Calculated properties

Compound & Symmetry & System & measured & Method & Volume [Å³ per atom] \\
\hline
zinc-blende cadmium telluride & F$\bar{4}$3m & spin-paired calculation & CdTe (F-43m): volume 34.01 Å³/atom (diffraction) & r2SCAN+rVV10 & 34.8 \\
HgSb$_4$Te$_7$ & P$\bar{3}$m1 & - & - & optB86b-vdW & 31.7 \\
VSe$_5$ & P$\bar{1}$ & spin-paired calculation & - & r2SCAN+rVV10 & 24.2 \\
BaGe$_2$P$_2$ & P4$_2$mc & - & volume 24.66 Å³/atom (diffraction) & r²SCAN & 25.1 \\